compound & symmetry & case & theory & calculated lowest direct band-gap energy E$_{dir}$ [eV] & measured \\
\hline
BaSr2Cl6 & P-6 & -4.5% biaxial strain in the (0001) plane & HSE06@PBE & 6.282 & - \\
tetragonal ZnF$_2$ & - & [001] axis strained uniaxially by +1.5% & HSE06@PBE & 5.955 & unstrained ZnF2 (P42/mnm): band gap = 7.0 eV \\
iodargyrite (AgI) & - & - & GGA-PBE & 1.369 & band gap = 2.8 eV (wurtzite, 300 K) \\
B1 CsCl & - & - & GW (G0W0 from PBE) & 7.598 & CsCl (Pm-3m): band gap = 8.3 eV \\
α-NaS & P-62m & - & HSE06@PBE & 2.780 & - \\
Cd2HgF6 & P-3m1 & +1.5% biaxial strain in the (0001) plane & AM05 & 1.938 & - \\
Si2GeN4 & P21/m & +2% uniaxial strain along [100] & GGA-PBE & 3.993 & - \\
ZnCdSeTe & P3m1 & -1% biaxial strain in the (11-20) plane & PBE0@PBE & 1.628 & - \\